DFT results

MnWO4 [P2/c]
functional: PBEsol, under hydrostatic pressure
incompressibility: 132 GPa
lab value: bulk modulus 131 GPa (single crystal, high-pressure single-crystal diffraction of Macavei and Schulz)

ZrB12 [Fm-3m]
functional: r2SCAN+rVV10
incompressibility: 241 GPa
lab value: bulk modulus 234 GPa (from elastic constants measured at low temperature)

FeOCl [Pmmn, No. 59]
functional: vdW-DF2, Reuss's bound, as under hydrostatic pressure
incompressibility: 29 GPa
lab value: bulk modulus 45 GPa (FeOCl type, 6 K, XRD equation of state)

orthorhombic BeSiN2
functional: SCAN
incompressibility: 237 GPa

chalcopyrite CuGaTe2
functional: r2SCAN
incompressibility: 55 GPa
lab value: bulk modulus 44 GPa (chalcopyrite)

Na2Mg(CO3)2 [R-3]
functional: HSE06+D3
incompressibility: 79 GPa
lab value: bulk modulus 68.6 GPa (single crystal, synchrotron single-crystal XRD in a diamond-anvil cell)

CeB6 [Pm-3m, No. 221]
functional: PBE+D3
incompressibility: 176 GPa
lab value: bulk modulus 168 GPa (200 K, from elastic constants)

α-Tl
functional: vdW-DF-cx
incompressibility: 36 GPa
lab value: bulk modulus 35.9 GPa (hcp)

rocksalt VN [Fm-3m, No. 225]
functional: B3LYP
incompressibility: 248 GPa
lab value: VN (B1, Fm-3m): bulk modulus 268 GPa (film on MgO substrate, may not reflect bulk value)

CuAs2O4 [P42/mbc]
functional: rev-vdW-DF2
incompressibility: 32 GPa

dimorphite (As4S3) [Pnma]
functional: vdW-DF-cx
incompressibility: 10 GPa
lab value: bulk modulus 17 GPa (dimorphite, isothermal, static compression)

pyrite-type PtSb2 [Pa-3]
functional: optB86b-vdW
incompressibility: 111 GPa

orthorhombic perovskite NaMgF3
functional: r2SCAN+rVV10
incompressibility: 81 GPa
lab value: bulk modulus 75.7 GPa (orthorhombic perovskite, 298 K, adiabatic, isotropic average)

Be4Si2O7(OH)2 [Cmc21, No. 36]
functional: PBE0
incompressibility: 78 GPa
lab value: bulk modulus 72 GPa (bertrandite, high-pressure X-ray diffraction)

Be [P63/mmc]
functional: AM05
incompressibility: 124 GPa
lab value: bulk modulus 112 GPa (polycrystal, 298 K)

GdAl2 [Fd-3m]
functional: HSE06+D3
incompressibility: 90 GPa
lab value: bulk modulus 78 GPa

γ'-MoC [P63/mmc]
functional: optB88-vdW
incompressibility: 331 GPa

PrAlO3 [R-3c]
functional: B3LYP
incompressibility: 193 GPa

α-NiS [P63/mmc]
functional: AM05
incompressibility: 158 GPa
lab value: bulk modulus 156 GPa (NiAs type, isothermal, powder XRD)

chalcopyrite CuGaSe2
functional: r2SCANh
incompressibility: 71 GPa
lab value: bulk modulus 71 GPa (chalcopyrite)

MnP-type NiSi [Pnma]
functional: HSE06+D3
incompressibility: 199 GPa
lab value: bulk modulus 165 GPa (powder, 300 K, synchrotron X-ray diffraction in a diamond anvil cell)

wurtzite ZnS
functional: BEEF-vdW
incompressibility: 66 GPa
lab value: bulk modulus 76.4 GPa (single crystal)

pyrope (Mg3Al2Si3O12)
functional: MS2
incompressibility: 174 GPa
lab value: bulk modulus 173 GPa (pyrope)

β-PdH
functional: vdW-DF-cx
incompressibility: 197 GPa
lab value: bulk modulus 147 GPa (X-ray diffraction to 100 GPa)